{"formula": "tetragonal Ga2AuCu5", "sg": "I4/mmm", "xc": "HSE03", "mean atomic volume [Å³ per atom]": 13.5}
{"formula": "tetragonal Co2ZnMnSe4", "sg": "P-42m", "xc": "r²SCAN", "remark": "doubtful: the cells may be in different spin or electronic states, so their differences needn't come from the stated change", "maximum phonon frequency at Γ (simulation cell) [cm-1]": 254.7, "largest atomic spin magnetic moment [μ_B]": 4.308, "formation energy referenced to the P-43m phases of MnCo3Se4 and MnZn3Se4 [meV/atom]": 89.82}
{"formula": "Mg5Se3Te2", "sg": "R3m", "xc": "GGA-PBEsol", "bulk modulus B [GPa]": 42}
{"formula": "orthorhombic Sc2YLaSb2", "sg": "Imma", "xc": "r²SCAN", "mean atomic volume [Å³ per atom]": 27.2}
{"formula": "tetragonal FeCeGe3", "sg": "I4mm", "case": "-2% uniaxial strain along [001]", "xc": "GGA-PBEsol", "lowest ω_opt(Γ) (< 0 if imaginary) [cm-1]": 110.5}
{"formula": "CsBrF6", "sg": "R-3m", "case": "+2.25% biaxial strain in the (11-20) plane", "xc": "SG4", "mean atomic volume [Å³ per atom]": 21.0, "measured": "unstrained CsBrF6 (R-3): volume 17.48 Å³/atom (diffraction)"}
{"formula": "rhombohedral GaInSc2N4", "sg": "R3m", "xc": "r2SCAN+D3(BJ)", "calculated minimum direct band gap [eV]": 1.841}
{"formula": "tetragonal Ga7As6N", "sg": "I-4m2", "xc": "PET-MAD-S 1.6+D3(BJ) (machine-learned potential)", "G_VRH [GPa]": 46.35, "modulus of elasticity (Hill average) [GPa]": 115.7, "C11 [GPa]": 146.2, "C12 [GPa]": 30.24, "C13 [GPa]": 55.23, "C33 [GPa]": 115.9}